First-principles data

| compound | space group | system | method | remark | result | experimental value |
|---|---|---|---|---|---|---|
| CaY2O4 | Cmcm | - | SevenNet-0 (machine-learned potential) | - | volume 15 Å³ per atom | - |
| Ta3Nb2N5 | P-6m2 | - | PET-MAD-S 1.6 (machine-learned potential) | - | elastic constant C44 208.8 GPa; Poisson's ratio (Hill average) 0.186 | - |
| Cs2RbAsF6 | Fm-3m | (110) slab, 10.0 Å thick | HSE | - | mean distance to the nearest neighbour 2.315 Å; distance between the film's outermost nuclei 9.700 Å; shortest distance between two atoms 1.814 Å | - |
| In6Ga2As4SbP3 | Fmm2 | - | GGA-PBEsol | - | energy of mixing from In3GaAs2Sb2 and In3GaAs2P2 in the Pmm2 structure 4.385 meV/atom | - |
| WMo3Se4Te4 | - | neutral Te vacancy (VTe) (site 2 of 4) in a sheet, 72 atoms/cell | r²SCAN | doubtful | ionization potential 5.7 eV | - |
| Ba2AuTe2F2 | P-4m2 | neutral F vacancy (VF) (site 2 of 2), 28 atoms/cell | r²SCAN | - | mean outward shift of the defect site's first shell of neighbours 0.164 Å; largest shift of a host atom 0.173 Å | - |
| NaMoO3F | P21/m | (010) slab, 3.7 Å thick | GGA-PBEsol | - | electron affinity 4.2 eV | - |
| Ni9Zn2Sb | P4/mmm | neutral Sb vacancy (VSb), 48 atoms/cell | r²SCAN+rVV10 | - | density of states within about 0.4 eV of the Fermi level 0.812 states/eV per atom; spin polarisation near the Fermi level -54.72 %; net spin moment of the cell 14.95 μB; largest spin moment on one atom 0.549 μB | - |
| orthorhombic perovskite CdSnO3 | - | (100) slab, 11.2 Å thick | HSEsol | - | calculated band gap 2.4 eV | bulk CdSnO3 (Pnma): band gap 3.0 eV (powder) |
| BaZnTiSe4 | P4/nbm | (100) slab, 16.3 Å thick | BEEF-vdW | - | electron affinity 4.4 eV | - |
| CsRbH2Cl4 | I422 | (100) slab, 14.3 Å thick | HISS+SOC | - | electron affinity 1.3 eV | - |
| Ir3Zn2Ga | Cmmm | - | r²SCAN | - | volume 14 Å³ per atom | - |
| ZnCd5Se3TeS2 | Pm | - | PET-MAD-S 1.6 (machine-learned potential) | - | energy of formation -0.7 eV per atom | - |
| L12 VRh3 | - | Ti replacing vanadium (Ti_{V}), Ti doping level: 12.5% | vdW-DF3-opt1 | - | density of states within about 0.4 eV of the Fermi level 0.742 states/eV per atom | - |
| MgSc2Mn | P4/mmm | (110) surface, 4.5 Å film | HSE | - | calculated band gap 0.0 eV | - |
| IrRh4 | - | (110) slab, t_film ≈ 8 Å, surface ∥ parent {210}_cubic, outermost Rh → Co | mBEEF | - | work function 4.6 eV | - |
| MnAl | - | (100) film, about 8 Å thick (on the ordered crystal's own axes), with In for the outermost Al | optB86b-vdW+SOC | - | net moment 1.1 μB per atom | - |
| InNiBi | F-43m | (110) slab, 11.2 Å thick | DFT-LDA | - | surface energy 0.9 J/m² | - |
| Na2MnSnSe4 | P-4 | neutral Na-on-Mn antisite (NaMn), 32-atom supercell, referenced to the pure elements | r²SCAN | - | defect formation energy 0.6 eV | - |
| Pd3PtSi8 | C2/m | - | HSE | - | volume 16 Å³ per atom | - |
| YSc7N8 | P4/mmm | C replacing N (CN) (site 3 of 5), C doping level: 12.5% | PBE0 | - | calculated gap between filled and empty levels 0.000 eV | - |
| intermetallic Cu<sub>2</sub>Al<sub>3</sub> | P-3m1 | Bi incorporated on the Al sublattice (11-fold site), substitution level 1/18 | HSE | - | substitution energy 1.8 eV | - |
| LuHCl | - | C replacing H (CH) in a sheet, substituted fraction x = 1/8 | HSE12 | doubtful: the run may have ended in a false, metastable or unconverged electronic or spin state | electron affinity 3.5 eV | - |
| TiMoSi4 | C2/m | (110) slab, 10.1 Å thick | r²SCAN | - | work function 4.0 eV | - |